DFT results

* RbTlMg2F6 (P4/mmm): PBE0@PBE theoretical smallest valence-to-conduction band gap at the same k-point 6.619 eV
* tetragonal InScAl₂O₆ (I4̄2m): HSE06 theoretical smallest valence-to-conduction band gap at the same k-point 3.180 eV
* hexagonal WMoTe₄ (P6̄m2), at 1.5 GPa: GW (G₀W₀@PBE) theoretical smallest valence-to-conduction band gap at the same k-point 1.274 eV
* hexagonal BiAlO₃ (P6₃/mmc): HSE06@PBE theoretical smallest valence-to-conduction band gap at the same k-point 2.824 eV
* cubic MgZnSc₄O₈ (F4̄3m): r²SCAN theoretical smallest valence-to-conduction band gap at the same k-point 4.248 eV
* MgIn2S4 (Fd-3m): r²SCAN theoretical smallest valence-to-conduction band gap at the same k-point 2.205 eV
* TiSi2O6 (C222), -2.4% uniaxial strain along [010]: GW (G₀W₀@PBE) theoretical smallest valence-to-conduction band gap at the same k-point 7.262 eV
* HfZrO4 (I-4m2): HSE06@PBE theoretical smallest valence-to-conduction band gap at the same k-point 6.287 eV
* cubic lithia (Pn3̄m): HSE06 theoretical smallest valence-to-conduction band gap at the same k-point 4.647 eV
* rhombohedral PbSnP₂ (R3m), +3% biaxial strain in the (0001) plane: HSE06@PBE (remark: doubtful: the step to a band edge, which was taken from another method's bands, may not hold here) theoretical smallest valence-to-conduction band gap at the same k-point 0.649 eV
* trigonal MgHg₂S₃ (P3m1): GW (G₀W₀@PBE) theoretical smallest valence-to-conduction band gap at the same k-point 0.767 eV
* orthorhombic GeC₂O₆ (C222): HSEsol theoretical smallest valence-to-conduction band gap at the same k-point 5.798 eV
* ScSbSeTe2, sheet: HSE06 theoretical smallest valence-to-conduction band gap at the same k-point 1.373 eV
* In2GaSb3 (Imm2), +2.4% uniaxial strain along [100]: HSE06 theoretical smallest valence-to-conduction band gap at the same k-point 0.356 eV
* tetragonal SnSiC₂ (P4̄m2): PBE+D3 theoretical smallest valence-to-conduction band gap at the same k-point 2.035 eV
* In2GaP3 (I-4m2), -3% biaxial strain in the (110) plane, other dimensions held: HSE06@PBE theoretical smallest valence-to-conduction band gap at the same k-point 1.883 eV
* SiGe (P-6m2): PBE theoretical smallest valence-to-conduction band gap at the same k-point 0.176 eV
* Ge2N2O (Cmc21), +2.4% uniaxial strain along [001]: HSE06@PBE theoretical smallest valence-to-conduction band gap at the same k-point 3.951 eV
* Zn2AsI (R3m): GW (G₀W₀@PBEsol) theoretical smallest valence-to-conduction band gap at the same k-point 1.045 eV
* chalcopyrite MgSiP2 (I-42d), -1.6% uniaxial strain along [001]: HSE06@PBE theoretical smallest valence-to-conduction band gap at the same k-point 1.839 eV; vs experiment: unstrained MgSiP2 (I-42d): band gap 2.2 eV
* trigonal MgZn₅O₆ (P3m1), -2% uniaxial strain along [1-100]: PBEsol theoretical smallest valence-to-conduction band gap at the same k-point 0.931 eV
* tetragonal lanthanum copper oxyselenide (P4/nmm), -2% uniaxial strain along [100]: HSE06 theoretical smallest valence-to-conduction band gap at the same k-point 2.632 eV; vs experiment: unstrained LaCuOSe (ZrCuSiAs type, P4/nmm): band gap 2.8 eV
* alpha-quartz silicon dioxide: HSE06 theoretical smallest valence-to-conduction band gap at the same k-point 8.040 eV; vs experiment: SiO2 (P42/mnm): optical gap 8.75 eV (single crystal, 290 K, optical absorption threshold)
* orthorhombic Ca₂ZnO₃ (Immm), +2.4% biaxial strain in the (001) plane: PBEsol theoretical smallest valence-to-conduction band gap at the same k-point 2.632 eV
* orthorhombic Ge₂SSe (Pmn2₁), +1.6% biaxial strain in the (010) plane: GW (G₀W₀@PBE) theoretical smallest valence-to-conduction band gap at the same k-point 1.530 eV; vs experiment: unstrained Ge2SSe (alloy, Pnma): smallest direct gap 1.38 eV (polarised absorption and photoreflectance)
* rhombohedral Mg₃Al₂O₆ (R3m): PBE+D3 theoretical smallest valence-to-conduction band gap at the same k-point 3.564 eV
* cubic perovskite CsCdF3 (Pm-3m): GW (G₀W₀@PBE) theoretical smallest valence-to-conduction band gap at the same k-point 7.389 eV
* LaLuO3 (Pnma), +2% uniaxial strain along [001]: PBEsol theoretical smallest valence-to-conduction band gap at the same k-point 4.089 eV; vs experiment: LaLuO3 (Pnma): optical gap 5.6 eV (at an unstated temperature, on a single crystal)
* ilmenite-type manganese metagermanate, -1% uniaxial strain along [0001]: PBEsol (remark: doubtful) theoretical smallest valence-to-conduction band gap at the same k-point 0.998 eV
* 2H-silicon carbide, started as wurtzite: PBE theoretical smallest valence-to-conduction band gap at the same k-point 3.928 eV; vs experiment: SiC (3C, F-43m): smallest direct gap 6.0 eV (298 K)
* orthorhombic SnGeO₄ (Cmmm), +1.6% uniaxial strain along [100]: HSE06@PBE theoretical smallest valence-to-conduction band gap at the same k-point 2.240 eV
* Zr2TiSe6 (P-3m1): HSEsol (remark: doubtful: the step to a band edge, which was taken from another method's bands, may not hold here) theoretical smallest valence-to-conduction band gap at the same k-point 0.754 eV